Computed values

Q: What does HSE give for K2NaH2F in Cm (remark: doubtful: it includes the strain energy of another functional's geometry)?
A: The formation energy from the elements is -1.04 eV/atom.

Q: What does SCAN give for tetragonal K2AlH5 in P4/mmm?
A: The formation energy from the elements is -0.33 eV/atom.

Task: estimate the GGA-PBEsol result for Y2SiSe in I41/amd.
Answer: formation energy from the elements -1.39 eV/atom

Task: estimate the DFT-LDA result for rhombohedral Zn2Hg2STe3 in R3m (remark: doubtful: it includes the strain energy of another functional's geometry).
Answer: formation energy from the elements -0.29 eV/atom

Q: What does r²SCAN give for tetragonal Sc2IrAg in P4/mmm?
A: The formation energy from the elements is -0.73 eV/atom.

Q: What does HSE give for tetragonal TiCu4Al3 in I4/mmm (remark: doubtful: it relaxed to a cell whose proportions differ from the given one's by over 8%)?
A: The formation energy from the elements is -0.20 eV/atom.

Q: What does r²SCAN give for Cs2AgSb in Cmcm?
A: The formation energy from the elements is -0.51 eV/atom.

Task: estimate the GGA-PBEsol result for tetragonal AgAu5In2 in I4/mmm.
Answer: formation energy from the elements -0.12 eV/atom

Q: What does r2SCAN+D3(BJ)-ATM+SOC give for hexagonal Ti4CuGaN2 in P-6m2?
A: The formation energy from the elements is -1.19 eV/atom.

Task: estimate the HSE result for tetragonal ScZr2ZnN in P4/mmm.
Answer: formation energy from the elements -0.95 eV/atom

Q: What does GGA-PBEsol give for trigonal In3GaP2As2 in P3m1?
A: The formation energy from the elements is -0.21 eV/atom.

Task: estimate the PET-OMat-S (machine-learned potential) result for trigonal PdAuNiSn2 in P3m1.
Answer: formation energy from the elements -0.25 eV/atom

Q: What does DFT-LDA give for orthorhombic Ba3SrO4 in Cmmm?
A: The formation energy from the elements is -2.94 eV/atom.

Q: What does rVV10 give for TiSn3S6Te2 in P3m1?
A: The formation energy from the elements is -0.55 eV/atom.

Q: What does PET-OMat-S (machine-learned potential) give for trigonal BaZn2Si2 in P-3m1?
A: The formation energy from the elements is -0.06 eV/atom.

Q: What does HSE give for orthorhombic KNa2P in Pmmn?
A: The formation energy from the elements is -0.33 eV/atom.

Task: estimate the r²SCAN result for BaSr5Ni2O8 in C2.
Answer: formation energy from the elements -2.43 eV/atom

Task: estimate the optB88-vdW result for W4GaC2As in P-6m2.
Answer: formation energy from the elements 0.13 eV/atom

Task: estimate the PET-OMAD-S (machine-learned potential) result for orthorhombic Pd3Cu in Pmm2.
Answer: formation energy from the elements -0.03 eV/atom

Task: estimate the OFR2 result for Ni4TeS3 in Pm (remark: doubtful: it includes the strain energy of another functional's geometry).
Answer: formation energy from the elements -0.37 eV/atom

Task: estimate the vdW-DF-cx result for rhombohedral LaNiCu2 in R3m.
Answer: formation energy from the elements -0.15 eV/atom

Task: estimate the r2SCAN+SOC result for orthorhombic TiVC in Pmn21.
Answer: formation energy from the elements -0.68 eV/atom

Q: What does r2SCAN-L give for HfNiSi2 in P4/nmm?
A: The formation energy from the elements is -0.55 eV/atom.

Q: What does vdW-DF3-opt1 give for rhombohedral Zr4S7Te in R3m?
A: The formation energy from the elements is -1.61 eV/atom.

Task: estimate the SG4 result for Hg7S2Se2Te3 in R3m.
Answer: formation energy from the elements -0.11 eV/atom

Q: What does GGA-PBEsol give for InGa5TlSb7 in R3m?
A: The formation energy from the elements is -0.05 eV/atom.

Task: estimate the r2SCAN+rVV10 result for Mg2CdNi3Zn2 in Immm.
Answer: formation energy from the elements -0.09 eV/atom

Task: estimate the SevenNet-0 (machine-learned potential) result for tetragonal AlAsO4 (aluminum orthoarsenate) in I41/amd.
Answer: formation energy from the elements -1.79 eV/atom
As measured, AlAsO4 (P3121) has a formation enthalpy of -1431.1 kJ/mol, or -2.4721 eV/atom (298.15 K).

Task: estimate the RPA@r2SCAN result for monoclinic SiO2 (silicon(IV) oxide) in Cc.
Answer: formation energy from the elements -3.04 eV/atom
As measured, SiO2 (Cc) has a formation enthalpy of -907.4 kJ/mol (298.15 K, assessed thermochemical data).

Task: estimate the PET-OMAD-S (machine-learned potential) result for cubic ZrPdSn in F-43m.
Answer: formation energy from the elements -0.83 eV/atom

Task: estimate the r²SCAN result for Sr5CaGeO8 in Immm.
Answer: formation energy from the elements -2.75 eV/atom

Task: estimate the r2SCAN-L result for Ti2ZnNi3Al2 in P-4m2.
Answer: formation energy from the elements -0.53 eV/atom